1. ordered Rb$_{0.5}$K$_{0.5}$LiO (Pcca): G0W0 from r²SCAN calculated E$_{g}$ (G0W0) 5.16 eV
2. Cs8TlPb8Br23 (Cm), (031) surface: r²SCAN+rVV10 surface energy per unit area 0.25 J m⁻²
3. Rb$_{2}$BaAu$_{4}$(103) surface (I$\bar{4}$2d): r²SCAN surface energy per unit area 0.26 J m⁻²
4. Al23VTe14S22 (P1): r²SCAN+rVV10 density ρ 3.38 g/cm³, decomposition energy ΔE$_{d}$ (compound minus competing phases) 30 meV/atom, cohesive energy of the solid 4.19 eV atom⁻¹
5. Ni$_{2}$VPb(001) surface (I4/mmm), slab: large: RPBE adsorption energy of atomic hydrogen at the GGA-RPBE level -0.14 eV, OH adsorption energy (RPBE) 0.75 eV, RPBE adsorption energy of H relative to that of OH -0.89 eV
6. ThPa$_{2}$Te$_{9}$ (P2$_{1}$/c): optB86b-vdW E$_{form}$ -0.81 eV atom⁻¹
7. SrY2O4 (Pnma): HSE calculated minimum direct band gap 5.31 eV, calculated SOC-corrected band gap 5.31 eV [observed: band gap = 6.1 eV (vacuum-ultraviolet reflectance)]
8. Ag$_{23}$PbHgO$_{4}$(PO$_{4}$)$_{7}$(001) surface (P1): r²SCAN (remark: may be polar) surface energy per unit area 0.47 J m⁻²
9. inverse spinel Zn2SnO4 (Imma): DD-r²SCANH with spin-orbit coupling difference between the lowest direct and fundamental band gaps (E$_{dir}$ − E$_{g}$) in DD-r2SCANH 0.00 eV
10. Ta$_{2}$FeOsAl$_{2}$ (P4/mmm): r²SCAN shear modulus 85 GPa, E-modulus 222 GPa
11. SrSiAs$_{2}$ (I$\bar{4}$2d): HSE06+D3 E$_{form}$ -0.74 eV atom⁻¹
12. Sr16Bi8AuSc7O48 (P-1), (100) surface: r²SCAN surface energy per unit area 1.16 J m⁻²
13. Sc$_{6}$B$_{8}$NF (P2$_{1}$/m): r²SCAN bulk modulus 173 GPa
14. Sr$_{2}$TaN$_{3}$ (Cmc2$_{1}$): r²SCAN calculated band gap 2.66 eV
15. Ta6C5 (Cmmm), (100) surface: r²SCAN E$_{vac}$ − E$_{F}$ 3.73 eV
16. Fe$_{3}$Ga$_{2}$ (C2/m): r²SCAN density ρ 8.05 g/cm³, cohesive energy of the solid 4.01 eV atom⁻¹, density of states at the Fermi level 0.471 per eV per atom
17. ZnGa$_{2}$SnN$_{4}$ (Pmn2$_{1}$): r²SCAN+rVV10 density ρ 6.39 g/cm³, decomposition energy ΔE$_{d}$ (compound minus competing phases) 10 meV/atom, cohesive energy of the solid 4.20 eV atom⁻¹
18. Na$_{3}$Y$_{4}$AgSe$_{6}$S$_{2}$ (R$\bar{3}$m), selenium vacancy (VSe): the study of a defect (r²SCAN, against HSE06's band edges) E$_{f}$(defect) at E$_{F}$ = (E$_{V}$ + E$_{C}$)/2 for the most favorable chemical potentials 3.02 eV
19. Mg$_{3}$Pt$_{3}$Au$_{2}$Be (P$\bar{6}$2m): r²SCAN mean atomic volume 15.3 A^3/atom
20. Zn$_{7}$Ge(SH)$_{8}$Cl$_{8}$ (P1): r²SCAN shear modulus 6 GPa, E-modulus 14 GPa
21. SrLa3Cr2Ru2O12 (P1): r²SCANh largest atomic magnetic moment 2.36 μ_B, magnetization 0.15 T
22. UO$_{2}$(ClO$_{4}$)$_{2}$ (P$\bar{1}$): r²SCAN+rVV10 shear modulus 12 GPa, E-modulus 31 GPa
23. Mg$_{3}$WO$_{6}$ (R3): HSE calculated band gap 4.94 eV
24. Sr3Ag2S4 (P63mc): r²SCAN+rVV10 mean atomic volume 24.4 A^3/atom